Simulation summary

crystal & space group & case & theory & remark & result & experiment \\
\hline
ScNbC$_2$ & R$\bar{3}$m & (0001) plane strained biaxially by +1% & AM05 & - & calculated bandgap energy 0.00 eV & - \\
Fe2Co3Cu3 & P-4m2 & - & EAM (force field) & - & elastic constant C$_{44}$ 90.00 GPa & - \\
Cs$_2$Pb$_2$Cl$_3$I$_3$ & P$\bar{4}$m2 & - & LDA & doubtful: it includes the strain energy of another functional's geometry & E$_f$ -1.38 eV per atom & - \\
SnCuPF & P4/mmm & - & LDA & - & density of states N(E) averaged over approximately E$_F$ ± 0.2 eV 0.147 states/eV per atom & - \\
Sr$_2$NbRuO$_6$ & I4/m & - & r2SCAN & - & calculated bandgap energy 0.00 eV & - \\
ThO2 & P42/mnm & - & LDA & - & volume per atom 16.7 Å3/atom & ThO2 (Fm-3m): volume 14.63 Å³/atom (diffraction) \\
LiCaP & P-62m & - & PET-OMat-S (machine-learned potential) & - & volume per atom 19.5 Å3/atom & - \\
Hf$_3$N$_2$ & R3m & - & MACE-MPA-0 (machine-learned potential) & - & volume per atom 13.9 Å3/atom & - \\